First-principles data

| formula | space group | system | method | result | measured |
|---|---|---|---|---|---|
| GaIn2Mg3Ba3 | P-62m | biaxial ε_∥ = +1%, (11-20) plane | r2SCAN | average volume per atom 33.1 Å^3/atom | - |
| MoTaN2 | Pmm2 | - | r²SCAN+rVV10 | D(E) averaged from about 0.2 eV below to about 0.2 eV above E_F 0.374 states/eV per atom; mean magnitude of the group velocity on the Fermi surface 4.572 10⁵ m/s | - |
| PtRuBaO6 | P-31m | - | SevenNet-l3i5 (machine-learned potential) | Voigt–Reuss–Hill shear modulus 29.81 GPa; Young's modulus (Voigt–Reuss–Hill average) 79.61 GPa; ω_max(Γ) of the simulation cell 614.8 cm-1; ΔE relative to the P312 configuration 23.43 meV atom⁻¹; Poisson's ratio from the Hill-averaged bulk and shear moduli 0.335; aggregate compressional wave velocity V_P 4.354 km s⁻¹ | - |
| Co2RuW2Si4 | P3m1 | - | r2SCAN | ΔH_f -0.21 eV atom⁻¹ | - |
| PbSr4Se5 | I4/mmm | using the Sr4PbS5 cell parameters | PBEsol | hole effective mass m_h* harmonically averaged over directions 0.156 m₀ | - |
| Ga3ZnCu4 | R-3m | - | r2SCAN | density 8.410 g/cm³; mean nearest-neighbor separation 2.545 Å; cell parameter a 4.198 Å; c-axis lattice parameter 20.52 Å; Cu-site bond distance averaged over the first neighbor shell 2.676 Å | - |
| Rh (metallic rhodium) | - | +1.2% strain applied along the [111] axis | LDA | average volume per atom 13.3 Å^3/atom | unstrained Rh (Fm-3m): volume 13.75 Å³/atom (diffraction) |
| TaFeSr2O6 | P4/mmm | biaxial ε_∥ = +3%, (001) plane | PBEsol | average volume per atom 12.8 Å^3/atom | unstrained TaFeSr2O6 (P21/c): volume 12.57 Å³/atom (diffraction) |
| 1T-titanium diselenide | P-3m1 | +1.5% strain applied along the [1-100] axis | rev-vdW-DF2 | average volume per atom 21.6 Å^3/atom | unstrained TiSe2 (P-3m1): volume 21.60 Å³/atom (diffraction) |
| GaAl | R-3m | biaxial ε_∥ = -0.5%, (0001) plane | HSE06 | D(E) averaged from about 0.2 eV below to about 0.2 eV above E_F 0.335 states/eV per atom; mean magnitude of the group velocity on the Fermi surface 16.19 10⁵ m/s | - |
| TiZrSc6O2 | Cm | - | LDA | D(E) averaged from about 0.2 eV below to about 0.2 eV above E_F 1.212 states/eV per atom | - |
| Al4Fe3 | I4/mmm | - | SOGGA | D(E) averaged from about 0.2 eV below to about 0.2 eV above E_F 0.395 states/eV per atom; spin polarization near the Fermi level 30.62 %; largest local spin magnetic moment μ_spin 1.796 μ_B | - |